Computed values

According to r²SCAN, Fe14CoGa [Cmmm, orthorhombic] has a mean atomic volume of 11.8 Å³ per atom.

At the r²SCAN+rVV10 level, Pt13Te23 [P31m, trigonal] shows a mean atomic volume of 24.3 Å³ per atom.

At the HSE level, NaSrHfTaO6 [P21, monoclinic] shows a mean atomic volume of 12.8 Å³ per atom.

At the r²SCAN level, α-GeSe shows a mean atomic volume of 24.8 Å³ per atom. As measured, it has a volume of 22.91 Å³/atom (diffraction).